When rhombohedral SnIn2CdO6 in R-3 is calculated with PBEsol (remark: doubtful), the static dielectric constant is 12.4.
When monoclinic YIn2Sc2N5 in C2/m is calculated with PBEsol, the static dielectric constant is 46.8.
When rhombohedral Sb2ScAlO6 in R3m is calculated with PBEsol, the static dielectric constant is 15.3.
We ran r2SCAN on Li2CaI4 in Cmmm and found that its static dielectric constant is 23.0.
We ran r2SCAN on Ra2LaSbO6 in R-3 (+1.5% uniaxial strain along [11-20], other dimensions held) (remark: doubtful) and found that its static dielectric constant is 26.0.
We ran PBEsol on tetragonal YTeBr in P4/nmm (remark: doubtful) and found that its static dielectric constant is 22.5.
When hexagonal ZrSiC2 in P63mc is calculated with PBEsol (remark: doubtful), the static dielectric constant is 23.9.
When SnS2 (P-3m1) is measured, the static permittivity is 6.2 (along c). When tetragonal SnS2 (tin disulfide) in I-42d is calculated with PBEsol, the static dielectric constant is 10.1.
When triclinic Bi4O7 in P-1 ((100) in-plane biaxial strain of +3%) is calculated with PBEsol (remark: doubtful), the static dielectric constant is 45.0.
When unstrained CaV2O6 (monoclinic, C2/m) is measured, the static permittivity is 10.2 (ceramic, microwave frequency, 95.5% dense). We ran PBEsol on monoclinic CaV2O6 (calcium metavanadate) in C2/m ((001) biaxial strain, ε∥ = -4.5%, ε⊥ = 0) and found that its static dielectric constant is 9.9.
When tetragonal ZrCu4S4 in I-42m ((110) biaxial strain, ε∥ = +1.6%, ε⊥ = 0) is calculated with r2SCAN, the static dielectric constant is 9.7.
Experimentally, unstrained MgSiN2 (Pna21) has a static permittivity of 9.5 (powder). We ran r2SCAN on orthorhombic magnesium silicon nitride ((001) in-plane biaxial strain of +1.6%) and found that its static dielectric constant is 8.7.